Calculated properties

[PBEsol] RbAg3Te2 (space group C2/m): cell length a = 17.22 Å, b = 4.517 Å, unit-cell edge length c = 9.168 Å, volumetric mass density = 6.709 g cm⁻³, mean nearest-neighbour (NN) spacing = 2.901 Å, conventional unit cell angle β = 112.7 °; vs experimental value: a = 17.546, b = 4.617, c = 9.165 Å (single crystal, single-crystal X-ray diffraction, on the paper's own axes)
[HSE06] Ca2In3 (space group Fdd2, #43): D(E) averaged from about 0.2 eV below to about 0.2 eV above EF = 0.361 states/eV per atom